Computed values

ZnIn2Se4 (zinc indium selenide) [Fd-3m]; DFT (PBEsol); energy per atom referenced to the Aem2 structure 25.6 meV per atom
WSSe [R3m]; r2SCAN+rVV10; volume per atom 19.3 Å3/atom
PbCl2-type barium iodide; PBE+D3(BJ); static dielectric constant 11.4
NbSbO5 [Cc]; DFT (PBE); formation energy per atom -2.00 eV per atom
VO2 (vanadium dioxide) [Fm-3m]; vdW-DF-cx+U; volume per atom 8.9 Å3/atom [measured: VO2 (P21/c): volume 9.84 Å³/atom (diffraction)]
MoN [P63/mmc], +2.4% uniaxial strain along [0001], other dimensions held; DFT (PBEsol); calculated bandgap 0.00 eV [measured: unstrained MoN (phase not stated): band gap 0 eV (a metal, no gap)]
Ti2W5 [Fmmm]; PET-OMAD-S (machine-learned potential) (remark: without LO-TO splitting); highest Γ-point phonon frequency 243 cm⁻¹
YGaN2 [P-4m2]; DFT-LDA; harmonic mean of the directional hole effective masses 1.339 m_0
Ge2Ga2Te5 [P-3m1], -1.2% biaxial strain in the (0001) plane; r2SCAN+rVV10 (remark: doubtful: the k-mesh, or the interpolation on it, may be too coarse); density of states within about 0.2 eV of the Fermi energy 0.338 states/eV per atom
AgAlS2 (silver aluminum sulfide) [I-42d], on the lattice of AgAlSe2; HSE06@PBE; calculated bandgap 2.54 eV [measured: AgAlS2 (I-42d): band gap 3.19 eV (the energy of the direct band-edge exciton, at 300 K, by thermoreflectance spectroscopy, on a single crystal)]
Pt3Ni3As2 [P-4m2]; PET-OMat-S (machine-learned potential); volume per atom 14.0 Å3/atom
NiHf2 [Fm-3m]; DFT (r2SCAN); density of states within about 0.2 eV of the Fermi energy 1.443 states/eV per atom; Fermi velocity averaged over the Fermi surface 2.486 10⁵ m/s